Calculated properties

Calculations on WMoSe3Te (P3m1) (under 4.5 GPa) with PBE+D3(BJ) yield a length of lattice vector a of 3.281 Å, a c-axis lattice parameter of 12.54 Å, a volumetric mass density of 9.156 g cm⁻³, an average nearest-neighbor distance ⟨d_NN⟩ of 2.548 Å, a shortest W–neighbor distance in the first coordination shell of 2.528 Å and a longest W–X distance (X = first-shell neighbor) of 2.530 Å.

With PBE+U, we obtain for Co2RhO4 (Cm) a length of lattice vector a of 9.788 Å, a unit-cell edge length b of 6.556 Å, a c-axis lattice parameter of 5.925 Å and an interaxial angle β in the conventional cell of 126.5 deg.

Calculations on Fe2Pt3Ni3 (P4mm) ([001] axis strained uniaxially by -1%) with PBEsol yield a length of lattice vector a of 3.752 Å, a c-axis lattice parameter of 7.120 Å, a volumetric mass density of 14.46 g cm⁻³, an average nearest-neighbor distance ⟨d_NN⟩ of 2.512 Å, a shortest Fe–neighbor distance in the first coordination shell of 2.446 Å and a longest Fe–X distance (X = first-shell neighbor) of 2.742 Å.

Calculations on GST-225 (Cm) (+3% equibiaxial strain in (001)) with PBEsol yield a length of lattice vector a of 13.74 Å, a unit-cell edge length b of 6.160 Å, a c-axis lattice parameter of 9.576 Å, a volumetric mass density of 6.074 g cm⁻³, an average nearest-neighbor distance ⟨d_NN⟩ of 2.854 Å and a shortest Ge–neighbor distance in the first coordination shell of 2.750 Å. When unstrained Ge2Sb2Te5 (phase not stated) is measured, the density is 6.15 g/cm³ (approximate).

Calculations on YNiSb (F-43m) with PBEsol yield a length of lattice vector a of 6.272 Å, a volumetric mass density of 7.253 g cm⁻³ and an average nearest-neighbor distance ⟨d_NN⟩ of 2.716 Å. Experiment gives it a = 6.312 Å (diffraction).

Calculations on Si5C7 (Cm) (+1% equibiaxial strain in (010)) with r2SCAN yield a length of lattice vector a of 12.82 Å, a unit-cell edge length b of 2.768 Å, a c-axis lattice parameter of 7.357 Å, a volumetric mass density of 2.902 g cm⁻³, an average nearest-neighbor distance ⟨d_NN⟩ of 1.713 Å and a shortest Si–neighbor distance in the first coordination shell of 1.784 Å.

Calculations on Pb3HgS4 (R-3m) with PBEsol yield a length of lattice vector a of 4.114 Å, a c-axis lattice parameter of 39.70 Å, a volumetric mass density of 8.134 g cm⁻³ and an average nearest-neighbor distance ⟨d_NN⟩ of 2.877 Å.

Calculations on ScInN2 (R-3m) ([1-100] axis strained uniaxially by -1.2%) with PBE yield a length of lattice vector a of 3.259 Å, a c-axis lattice parameter of 15.80 Å, a volumetric mass density of 6.386 g cm⁻³, an average nearest-neighbor distance ⟨d_NN⟩ of 2.267 Å, a shortest Sc–neighbor distance in the first coordination shell of 2.248 Å and a longest Sc–X distance (X = first-shell neighbor) of 2.271 Å.

Calculations on In3GaSbP3 (R3m) with LDA yield a length of lattice vector a of 8.300 Å, a c-axis lattice parameter of 10.24 Å, a volumetric mass density of 5.131 g cm⁻³, an average nearest-neighbor distance ⟨d_NN⟩ of 2.471 Å, a shortest Sb–neighbor distance in the first coordination shell of 2.575 Å and a longest Sb–X distance (X = first-shell neighbor) of 2.705 Å.

With PBE+D3(BJ), we obtain for PbMnI4 (R-3m) (+1% equibiaxial strain in (0001)) a length of lattice vector a of 4.304 Å, a c-axis lattice parameter of 41.53 Å, a volumetric mass density of 5.756 g cm⁻³, an average nearest-neighbor distance ⟨d_NN⟩ of 3.073 Å, a shortest Pb–neighbor distance in the first coordination shell of 3.209 Å and a longest Pb–X distance (X = first-shell neighbor) of 3.209 Å.

With PBEsol, we obtain for MnCoPdNi (Pmm2) (+0.75% equibiaxial strain in (100)) a length of lattice vector a of 2.622 Å, a unit-cell edge length b of 3.586 Å, a c-axis lattice parameter of 5.242 Å, a volumetric mass density of 9.399 g cm⁻³, an average nearest-neighbor distance ⟨d_NN⟩ of 2.473 Å and a shortest Ni–neighbor distance in the first coordination shell of 2.499 Å.

Calculations on InGaP2 (P3m1) (+2% uniaxial strain along [0001]) with PBEsol yield a length of lattice vector a of 3.968 Å, a c-axis lattice parameter of 6.721 Å, a volumetric mass density of 4.466 g cm⁻³, an average nearest-neighbor distance ⟨d_NN⟩ of 2.419 Å, a shortest In–neighbor distance in the first coordination shell of 2.499 Å and a longest In–X distance (X = first-shell neighbor) of 2.571 Å.

Calculations on wurtzite CdTe (P63mc) with PBE yield a length of lattice vector a of 4.676 Å, a c-axis lattice parameter of 7.665 Å, a volumetric mass density of 5.492 g cm⁻³ and an average nearest-neighbor distance ⟨d_NN⟩ of 2.866 Å. Measurements on it find a = 4.57, c = 7.47 Å (wurtzite, 298 K) and a density of 5.9 g/cm³ (wurtzite, 300 K).

Calculations on RuCoSi4 (P4/mmm) with PBEsol yield a length of lattice vector a of 3.728 Å, a c-axis lattice parameter of 5.857 Å, a volumetric mass density of 5.556 g cm⁻³ and an average nearest-neighbor distance ⟨d_NN⟩ of 2.317 Å.

With PBE, we obtain for Ti2CS (P63/mmc) (at 4 GPa) a length of lattice vector a of 3.180 Å, a c-axis lattice parameter of 11.19 Å, a volumetric mass density of 4.738 g cm⁻³, an average nearest-neighbor distance ⟨d_NN⟩ of 2.233 Å, a shortest S–neighbor distance in the first coordination shell of 2.491 Å and a longest S–X distance (X = first-shell neighbor) of 2.491 Å. When Ti2CS (211 MAX phase, P63/mmc) at ambient pressure is measured, the density is 4.62 g/cm³. When Ti2CS (MAX phase, P63/mmc) at ambient pressure is measured, a = 3.21, c = 11.22 Å.

With r2SCAN, we obtain for Ti5MoN6 (C2/m) a length of lattice vector a of 9.497 Å, a unit-cell edge length b of 4.257 Å, a c-axis lattice parameter of 6.020 Å, a volumetric mass density of 6.033 g cm⁻³, an average nearest-neighbor distance ⟨d_NN⟩ of 2.097 Å and an interaxial angle β in the conventional cell of 108.5 deg.

Calculations on MgZn4O5 (R3m) (-0.5% equibiaxial strain in (0001)) with PBEsol yield a length of lattice vector a of 3.207 Å, a c-axis lattice parameter of 39.49 Å, a volumetric mass density of 5.183 g cm⁻³, an average nearest-neighbor distance ⟨d_NN⟩ of 1.965 Å, a shortest Zn–neighbor distance in the first coordination shell of 1.965 Å and a longest Zn–X distance (X = first-shell neighbor) of 1.973 Å.

With rev-vdW-DF2, we obtain for PbVNAs (P3m1) a length of lattice vector a of 3.249 Å, a c-axis lattice parameter of 8.206 Å, a volumetric mass density of 7.683 g cm⁻³ and an average nearest-neighbor distance ⟨d_NN⟩ of 2.238 Å.

With PBEsol, we obtain for Si3C2Ge (P3m1) (under 4 GPa) a length of lattice vector a of 3.151 Å, a c-axis lattice parameter of 8.727 Å, a volumetric mass density of 4.003 g cm⁻³, an average nearest-neighbor distance ⟨d_NN⟩ of 1.961 Å, a shortest Ge–neighbor distance in the first coordination shell of 2.319 Å and a longest Ge–X distance (X = first-shell neighbor) of 2.385 Å.

Calculations on IrCo2 (C2/c) (-1.5% equibiaxial strain in (001)) with PBE yield a length of lattice vector a of 7.647 Å, a unit-cell edge length b of 4.446 Å, a c-axis lattice parameter of 4.926 Å, a volumetric mass density of 14.39 g cm⁻³, an average nearest-neighbor distance ⟨d_NN⟩ of 2.534 Å and a shortest Co–neighbor distance in the first coordination shell of 2.533 Å.

Calculations on SrAu2As2 (P4/nmm) with PBEsol yield a length of lattice vector a of 4.528 Å, a c-axis lattice parameter of 10.55 Å, a volumetric mass density of 9.693 g cm⁻³ and an average nearest-neighbor distance ⟨d_NN⟩ of 2.749 Å.

Calculations on TaNbCN (P3m1) (under 7.5 GPa) with PBEsol yield a length of lattice vector a of 2.986 Å, a c-axis lattice parameter of 5.405 Å, a volumetric mass density of 11.93 g cm⁻³, an average nearest-neighbor distance ⟨d_NN⟩ of 2.182 Å, a shortest C–neighbor distance in the first coordination shell of 2.175 Å and a longest C–X distance (X = first-shell neighbor) of 2.175 Å.

With PBE, we obtain for face-centered cubic ruthenium metal a length of lattice vector a of 3.809 Å, a volumetric mass density of 12.15 g cm⁻³ and an average nearest-neighbor distance ⟨d_NN⟩ of 2.693 Å. In experiments on Ru (hcp, P63/mmc), the density is 12.36 g/cm³ (293 K, X-ray diffraction).

Calculations on Ge4Se3Te (Pm) (-3% equibiaxial strain in (001)) with r2SCAN+rVV10 yield a length of lattice vector a of 4.448 Å, a unit-cell edge length b of 3.773 Å, a volumetric mass density of 5.737 g cm⁻³, an average nearest-neighbor distance ⟨d_NN⟩ of 2.565 Å and a shortest Ge–neighbor distance in the first coordination shell of 2.533 Å.